| crystal | space group | experiment | method | volume per atom [Å3/atom] |
|---|---|---|---|---|
| N$_2$H$_7$CuAl$_2$F$_8$ | #1 | - | r2SCAN | 9.1 |
| TiHf$_2$Li$_6$N$_6$ | #162 | - | r2SCAN | 9.5 |
| Al$_{13}$Mo$_5$ | #12 | - | r2SCAN | 14.9 |
| CdMgS$_2$ | #92 | - | r2SCAN+rVV10 | 24.8 |
| Y$_3$La$_5$O$_{12}$ | #199 | - | HSE06 | 16.9 |
| Mo$_2$Sc$_3$Bi$_3$Se$_{13}$ | #149 | - | HSE06+D3 | 23.8 |
| Al$_3$CuLi$_2$Ge$_6$N$_{12}$ | #7 | - | r2SCAN | 10.8 |
| CrCa$_3$N$_3$ | #63 | volume 15.72 Å³/atom (diffraction) | r2SCAN | 15.4 |